crystal & symmetry & case & functional & remark & result & observed \\
\hline
BaPbZr2O6 & P4mm & - & PBEsol & without LO-TO splitting & maximum zone-center phonon frequency (no LO-TO splitting) 732 cm⁻¹ & - \\
ZrHfSe$_4$ & I$\bar{4}$m2, No. 119 & +1.5% biaxial strain in the (001) plane & PBEsol & - & energy relative to the unstrained structure 7.073 meV atom⁻¹; average in-plane stress (tensile positive) 2.908 GPa & - \\
Ti3GeO8 & Cm & - & PBEsol & - & formation energy -2.80 eV atom⁻¹ & - \\
CoRu$_3$ & Imm2, No. 44 & - & PBEsol & - & magnetization M 0.17 μ_B/atom & - \\
Ga$_2$AlP$_2$As & I$\bar{4}$m2, No. 119 & - & PBEsol & - & single-crystal elastic constant C13 58.30 GPa; single-crystal elastic constant C33 122.4 GPa; single-crystal elastic constant C44 60.14 GPa & - \\
Zn$_3$CdO$_4$ & Cm, No. 8 & P1 order with 46% unlike pairs & SevenNet-0+D3(BJ) (machine-learned potential) & - & aggregate shear-wave velocity V$_S$ 2.267 km/s; Debye temperature from elastic constants 323.2 K & - \\
CrHgNaF$_6$ & P4$_2$nm, No. 102 & - & r²SCAN & - & magnetization M 0.33 μ_B/atom & - \\
GeGa$_2$Te$_4$ & I$\bar{4}$m2, No. 119 & - & PBE & - & mean density of states in a window of roughly ±0.2 eV centred on E$_F$ 0.591 states/eV per atom & - \\
InAsAlN$_3$ & P2$_1$, No. 4 & - & PBEsol & - & lowest zone-centre optic mode frequency (negative when imaginary) 59.71 cm⁻¹ & - \\
Sn$_3$CaBa$_2$O$_9$ & P$\bar{3}$m1, No. 164 & - & PBEsol & doubtful & orientationally averaged effective hole mass (harmonic average) 0.971 mₑ & - \\
cubic SRO & Pm$\bar{3}$m, No. 221 & at 10 GPa & PBE & - & unit-cell parameter a 3.893 Å; density 6.663 g/cm³; average nearest-neighbor distance 2.108 Å; shortest center-to-vertex distance in the Sr coordination polyhedron 2.753 Å; maximum first-shell Sr–neighbour separation r$_{max}$ 2.753 Å; volumetric change -5.227 % & SrRuO3 (orthorhombic perovskite, Pnma) at ambient pressure: density 6.518 g/cm³ \\
Pb3C2Ge & I-4m2 & - & PET-OMat-S (machine-learned potential) & - & single-crystal elastic constant C44 35.36 GPa & - \\
tetragonal strontium nickel molybdate & - & - & PBE & not the ground state & highest spin moment of any atom 1.563 μ_B & ordered moment 1.92 μB (for Ni, 2 K, neutron powder diffraction) \\
Sn$_4$AgFe$_6$ & R$\bar{3}$m, No. 166 & - & PBEsol & - & magnetization M 1.13 μ_B/atom & - \\
ZnCdMg$_2$Se$_4$ & Pm, No. 6 & +2% uniaxial strain along [100], other dimensions held & PBE & - & average nearest-neighbor distance 2.570 Å; shortest center-to-vertex distance in the Se coordination polyhedron 2.517 Å; maximum first-shell Se–neighbour separation r$_{max}$ 2.710 Å & - \\
InS & - & sheet & HSE06@PBE & - & E$_{vac}$ − E$_{VBM}$ 6.91 eV & - \\
ZrGe$_2$SiO$_8$ & Pmmm, No. 47 & - & SevenNet-l3i5 (machine-learned potential) & - & cell volume per atom 10.4 Å3/atom & - \\
Au$_2$Ag$_2$TeSe & Amm2, No. 38 & - & SevenNet-0 (machine-learned potential) & without LO-TO splitting & maximum zone-center phonon frequency (no LO-TO splitting) 175 cm⁻¹ & - \\
MoWO$_6$ & P4mm, No. 99 & -1.5% biaxial strain in the (001) plane & PBE & - & energy relative to the unstrained structure 7.466 meV atom⁻¹; average in-plane stress (tensile positive) -5.250 GPa & - \\
zirconium (Zr) & Ibam, No. 72 & - & MEAM (force field) & - & E − E$_{bcc}$ 123.5 meV atom⁻¹ & - \\
NbCoS$_4$ & P$\bar{6}$m2, No. 187 & - & r2SCAN+rVV10 & - & calculated band-gap energy 0.00 eV & - \\
Hg$_2$SSe & Cm, No. 8 & +2.4% biaxial strain in the (001) plane, other dimensions held & PET-OMAD-S (machine-learned potential) & - & energy relative to the unstrained structure 10.58 meV atom⁻¹; average in-plane stress (tensile positive) 2.477 GPa & - \\
VTiO$_4$ & Cmmm, No. 65 & - & CHGNet 0.3.0 (machine-learned potential) & - & cell volume per atom 10.5 Å3/atom & - \\
alpha-silver antimony sulfide & C2/c, No. 15 & - & PET-OMAD-S (machine-learned potential) & - & formation energy -0.21 eV atom⁻¹ & AgSbS2 (phase not stated): formation enthalpy -103 kJ/mol (298 K, EMF) \\
NbVO$_5$ & Pm, No. 6 & +1.6% biaxial strain in the (001) plane, other dimensions held & PBEsol & - & average nearest-neighbor distance 1.818 Å; shortest center-to-vertex distance in the Nb coordination polyhedron 1.882 Å; maximum first-shell Nb–neighbour separation r$_{max}$ 2.134 Å & - \\
CaZrGa2Si2 & Imm2 & - & PBE & - & mean density of states in a window of roughly ±0.2 eV centred on E$_F$ 0.260 states/eV per atom & - \\
GaSe & - & sheet & r2SCAN+SOC & - & orientationally averaged effective hole mass (harmonic average) 3.233 mₑ & - \\
MoPt & P-3m1 & - & WC & doubtful: it includes the strain energy of another functional's geometry & formation energy 0.07 eV atom⁻¹ & - \\
Ga$_4$Zn & P4/nbm, No. 125 & - & AM05 & - & cell volume per atom 17.6 Å3/atom & - \\
Zn$_7$MnGe$_4$O$_{16}$ & P$\bar{1}$, No. 2 & - & PBE+U & - & cell volume per atom 12.1 Å3/atom & - \\
Tl2TeCl6 & Fm-3m & - & LDA & - & cell volume per atom 25.4 Å3/atom & volume 28.68 Å³/atom (diffraction) \\
PbSi3C3Sn & P3m1 & - & SevenNet-l3i5 (machine-learned potential) & doubtful: it relaxed to a cell whose proportions differ from the given one's by over 8% & formation energy 0.41 eV atom⁻¹ & - \\